Computed values

Q: What does DFT-PBE give for Ni [Fm-3m]?
A: The magnetic moment is 0.63 μB/atom.
Experiment gives Ni (Fm-3m) a saturation moment per atom of 0.6 μB (fcc).

Q: What does DFT-PBE give for FeCoPtNi [Pmmm]?
A: The magnetic moment is 1.44 μB/atom.
When Fe0.25Co0.25Ni0.25Pt0.25 (alloy, Fm-3m) is measured, the saturation moment per atom is 1.464 μB (magnetization isotherm at 50 K).

Task: estimate the DFT-PBE result for Hf4NiAs [P4/mcc].
Answer: magnetic moment 0.00 μB/atom

Task: estimate the DFT-PBE result for barium iron tantalate [P4/mmm] (alternating spin-up and spin-down (001) planes).
Answer: magnetic moment 0.00 μB/atom